## gallium in R3̄m, #166, 1 GPa
PBEsol results
density of electronic states g(E) within roughly 0.4 eV on either side of the Fermi level: 0.268 states/eV per atom

## BaAg2SiSe4 in I-42m
HSE06 results
volume: 26.5 Å^3/atom

## Ca₂La₄CoNi₃ in Cm, #8, +2% biaxial strain parallel to (001)
PBEsol results
volume: 25.5 Å^3/atom

## Ag4InGaO8 in I-4
MACE-MPA-0 (machine-learned potential) results
remark: doubtful: the cell and its end members may not have kept one structure
Ag₂InO₄–Ag₂GaO₄ mixing energy (I41/a endmembers as reference): 10.54 meV/atom

## B₃P₂N in P3m1, #156
HISS results
lowest zone-centre optic mode frequency (negative when imaginary): 148.6 cm-1

## tetragonal zircon BVO, uniaxial [100] strain of +1.6%
mTASK results
calculated band gap: 3.46 eV

## AgSi₂P₃ in Imm2, #44
r2SCAN results
ρ: 3.669 g/cm3
mean nearest-neighbor separation: 2.263 Å
a-axis lattice constant: 3.695 Å
length of lattice vector b: 11.32 Å
cell length c: 5.560 Å
mean Ag-site bond distance (CN = 4): 2.474 Å

## Nb₂Ru in P3̄m1, #164
PBEsol+SOC results
density of electronic states g(E) within roughly 0.2 eV on either side of the Fermi level: 0.488 states/eV per atom

## ScZrN in P6̄m2, #187
PBEsol results
remark: without LO-TO splitting
top zone-centre optical mode: 554 cm-1

## Al₄NP₂As in Pm, #6
PBEsol results
ΔH_f: -0.59 eV atom⁻¹

## LaScCu2Ga2 in P-3m1, at 3 GPa
r2SCAN results
remark: without LO-TO splitting
top zone-centre optical mode: 246 cm-1

## AuGaTe₂ in P1, #1, +1% biaxial strain parallel to (001)
rVV10 results
remark: doubtful: the gap is so narrow that the bands may be crossed or inverted
calculated E_g (direct): 0.470 eV

## FeCo₂Ga in Fm3̄m, #225
LDA results
density of electronic states g(E) within roughly 0.2 eV on either side of the Fermi level: 0.363 states/eV per atom
mean Fermi velocity ⟨v_F⟩: 4.975 10⁵ m/s
spin polarization around the Fermi energy: 26.62 %
maximum local spin moment: 2.658 μB

## HfFe₅ in F4̄3m, #216, 2.5 GPa
PBEsol results
remark: without LO-TO splitting
top zone-centre optical mode: 431 cm-1

## InPbTe in R3̄m, #166
rVV10 results
ΔH_f: -0.04 eV atom⁻¹

## CsSnBr3 in R-3c
PBEsol results
volume: 37.9 Å^3/atom

## chalcopyrite copper aluminium diselenide, +2% biaxial strain in (100), no Poisson relaxation
PBEsol results
remark: without LO-TO splitting
top zone-centre optical mode: 344 cm-1

## La₂YO₃ in P3̄m1, #164
PBEsol results
density of electronic states g(E) within roughly 0.2 eV on either side of the Fermi level: 0.448 states/eV per atom

## SnGeO₂ in P4mm, #99
HSE06 results
calculated band gap: 1.04 eV

## Li2MgCl4 in Cmmm
HSE06 results
remark: doubtful
m_h* (harmonic average over directions): 1.651 mₑ

## AgLaYAl in F4̄3m, #216
HISS results
lowest zone-centre optic mode frequency (negative when imaginary): 70.99 cm-1

## LaCuSi in P6₃/mmc, #194, uniaxial [112̄0] strain of -1.5%
r2SCAN results
volume: 21.4 Å^3/atom
observed: unstrained LaCuSi (P63/mmc): volume = 21.41 Å³/atom (diffraction)

## rocksalt indium monoselenide in Fm3̄m, #225, +0.75% biaxial strain parallel to (001)
r2SCAN results
remark: doubtful: the k-mesh, or the interpolation on it, may be too coarse; without LO-TO splitting
top zone-centre optical mode: 103 cm-1
observed: unstrained InSe (gamma (layered), R3m): highest zone-centre phonon = 227 cm⁻¹ (Raman)

## Sb3Ga2N4As in R3m, on the lattice of In3Ga2N4As
PBEsol+D3(BJ) results
remark: doubtful
density of electronic states g(E) within roughly 0.2 eV on either side of the Fermi level: 0.225 states/eV per atom

## Cd₂HgMgS₄ in Pmm2, #25
LDA results
volume: 23.5 Å^3/atom

## FrCsIn₂S₄ in C2, #5
PBEsol results
m_h* (harmonic average over directions): 1.359 mₑ
ω_max(Γ) of the simulation cell: 336.7 cm-1
FrInS₂–CsInS₂ mixing energy (C2/c endmembers as reference): 0.842 meV/atom

## MgBi₄O₈ in P1̄, #2, -2% biaxial strain parallel to (001)
HSE06 results
calculated band gap: 2.07 eV

## Pt₂CdB in P3̄m1, #164
LDA results
volume: 13.9 Å^3/atom

## Mg₂CdZnSe₄ in P3m1, #156
B1WC results
calculated band gap: 2.24 eV

## PNO in Cc, -1.5% biaxial strain in the (001) plane
vdW-DF-C09 results
volume: 11.6 Å^3/atom

## MgNi₂As₂ in Fmmm, #69
PET-OMat-S (machine-learned potential) results
volume: 15.8 Å^3/atom

## LaRh2B2C in I4/mmm
r2SCAN results
ΔH_f: -0.68 eV atom⁻¹